* SnGeSeTe in Pmc21, 2D slab, 3 layers thick: rev-vdW-DF2 (remark: doubtful) cleaving energy 0.48 J/m^2
* CuGaGe2O6 in R3: PBE D(E) averaged from about 0.4 eV below to about 0.4 eV above EF 0.112 states/eV per atom
* CaSc2ZrO6 in P21/c, (010) surface, 7.7 Å thick film: PBE E_vac − E_VBM 6.23 eV
* InGa3Te4, sheet: r²SCAN in-plane ⟨Y2D⟩ 56.94 N/m, mixing energy relative to isostructural InTe and GaTe sheets 14.51 meV per atom
* RuIrCo in P3m1, neutral V_Ru, 27-atom supercell: LDA average outward relaxation of the first-neighbor shell around the defect -0.007 Å, maximum atomic displacement in the host lattice 0.065 Å
* SnSi2Ge3 in P3m1, neutral Sn_Ge (next to 1 Si and 3 Sn), 24-atom cell, μi = μi(pure element): MACE-MPA-0 (machine-learned potential) defect formation enthalpy ΔHf 0.47 eV
* β-Si3N4 in P63/m, (0001) surface, 7.3 Å film: RPBE calculated smallest direct gap 1.791 eV [measured: bulk Si3N4 (cubic spinel, Fd-3m): band gap 4.8 eV (powder, soft X-ray absorption and emission spectroscopy)]
* orthorhombic indium(II) sulfide, (010) surface, 5.3 Å thick film: WC (remark: doubtful: it includes the strain energy of another functional's geometry) specific surface energy 0.60 J/m^2
* Hf2Ni2Al in P4/mbm, (100) surface, 3.5 Å thick film: LDA (remark: doubtful: it includes the strain energy of another functional's geometry) specific surface energy 2.67 J/m^2
* rutile tin(IV) oxide, (001) surface, 4.9 Å thick film: PBE specific surface energy 1.90 J/m^2
* Pb3S2Se in Immm: PBEsol formation energy -0.55 eV per atom
* Ta6CN2 in P312, neutral V_Ta, 27-atom supercell: PBE D(E) averaged from about 0.4 eV below to about 0.4 eV above EF 0.373 states/eV per atom